PbSnCs$_2$Br$_3$Cl$_3$ (Pmmm, orthorhombic) by PW91 → calculated smallest direct gap 0.944 eV
Sn$_4$S$_2$TeSe (Pm, monoclinic), at 1.5 GPa by DFT-HSE06 → calculated smallest direct gap 0.987 eV
Mg$_6$S$_3$Te$_2$Se (P31m, trigonal) by HSEsol → calculated smallest direct gap 2.707 eV
AlGa$_5$As$_6$ (P31m, trigonal) by HSE06@PBE → calculated smallest direct gap 1.357 eV
LaBrCl2 (Pm), -3% uniaxial strain along [100] by DFT-PBEsol → calculated smallest direct gap 3.736 eV
SnRb$_2$BrClI$_4$ (I4mm, tetragonal), lattice parameters set to Cs$_2$SnBrClI$_4$ values by DFT-r2SCAN → calculated smallest direct gap 0.759 eV
zinc-blende copper(I) bromide by DFT-PBE → calculated smallest direct gap 0.415 eV; vs observed: band gap 2.94 eV (cubic, 293 K)
ilmenite CdTiO3 (R-3) by HSEsol → calculated smallest direct gap 4.711 eV; vs observed: CdTiO3 (R-3): band gap 4.03 eV (film, 174.85 nm, UV-Vis transmission)
CdBa$_2$O$_3$ (C2/c, monoclinic), lattice parameters set to Ba$_2$ZnO$_3$ values by DFT-PBEsol → calculated smallest direct gap 2.309 eV
WSi3O8 (C2) by HSE06@PBE → calculated smallest direct gap 2.819 eV
GeSSe, 2D form, lattice parameters set to SnSSe values by DFT-PBE → calculated smallest direct gap 0.742 eV
germanium nitride (I$\bar{4}$3d, cubic) by HSE06@PBE → calculated smallest direct gap 3.210 eV
Hf$_3$Si$_3$N$_8$ (R3, rhombohedral), lattice parameters set to Hf$_3$Ge$_3$N$_8$ values by BLYP → calculated smallest direct gap 2.221 eV
K2Na2GeSe4 (Fddd) by HSEsol → calculated smallest direct gap 2.341 eV
TiSi$_2$O$_6$ (C222, orthorhombic), at 4 GPa by DFT-PBE (remark: doubtful) → calculated smallest direct gap 4.355 eV
Mn2PI (Cm), -3% uniaxial strain along [100] by DFT-HSE06 → calculated smallest direct gap 2.529 eV, largest spin moment on one atom 4.257 μB